Calculated properties

* Y6C3Se2S (space group C2/m), at 4.5 GPa: r2SCAN meta-GGA density of states within about 0.4 eV of the Fermi level 0.078 states/eV per atom
* tetragonal SiC (space group P4₂/mnm): PET-OMAD-S+D3(BJ) (machine-learned potential) volume 10.6 Å³/atom [expt.: SiC (24-layer polytype, R3m): volume 10.37 Å³/atom (diffraction)]
* chalcopyrite CdGeP₂ (space group I4̄2d): r2SCAN meta-GGA elastic constant C44 52.93 GPa, Poisson's ratio (Hill average) 0.276, longitudinal speed of sound in a polycrystal 5.268 km/s, transverse speed of sound in a polycrystal 2.932 km/s, elastic Debye temperature 344.4 K [expt.: Debye temperature 340 K (chalcopyrite)]
* MgCd2HgSe4 (space group Amm2): r2SCAN+D3(BJ) formation energy -0.79 eV/atom
* monoclinic MgCu₂In₂S₅ (space group Cm), under biaxial strain of +4.5% in the (010) plane, other dimensions fixed: PET-OMAD-S+D3(BJ) (machine-learned potential) (remark: without LO-TO splitting) highest zone-center phonon 340 cm-1
* monoclinic BaSr₂CaSe₄ (space group P2/m): PET-OMAD-S+D3(BJ) (machine-learned potential) formation energy -2.07 eV/atom
* tetragonal ordered Ba₀.₅Ca₁.₅Ag (space group P4mm): PET-OMAD-S (machine-learned potential) highest zone-centre vibration of the computed cell 175.0 cm⁻¹
* tetragonal CuAl₃P₂Se₂ (space group P4̄m2), under biaxial strain of -1% in the (001) plane: DFT (PBEsol) (remark: without LO-TO splitting) highest zone-center phonon 452 cm-1
* AlSnTe3 (space group P-31m): DFT-LDA bulk modulus 28 GPa
* hexagonal AuRhO₂ (space group P6₃/mmc): DFT (PBEsol) (remark: doubtful) static dielectric constant 17.0
* monoclinic TaAu₄ (space group C2/m): vdW-DF-C09 (remark: doubtful: it includes the strain energy of another functional's geometry) formation energy 0.01 eV/atom
* tetragonal LaFe₂C₂ (space group I4/mmm), under biaxial strain of +1.5% in the (001) plane: r2SCAN meta-GGA lowest optical phonon at the zone centre (negative if imaginary) 94.26 cm⁻¹
* cubic Fr₂TlInCl₆ (space group Fm3̄m): r2SCAN+SOC formation energy -1.74 eV/atom
* cubic Ta₆GaSb (space group Pm3̄): DFT-LDA density of states within about 0.2 eV of the Fermi level 1.191 states/eV per atom
* TaV3S4Se4 (space group P3m1): r2SCAN+D3(BJ) (remark: doubtful) shear modulus (Hill average) 28.14 GPa, Young's modulus (Hill average) 70.32 GPa, elastic constant C11 160.8 GPa, elastic constant C12 44.64 GPa, elastic constant C13 11.80 GPa, elastic constant C33 47.41 GPa
* YGaSi2 (space group P4/mmm), on the lattice of YGaAl2: DFT-LDA density of states within about 0.2 eV of the Fermi level 0.377 states/eV per atom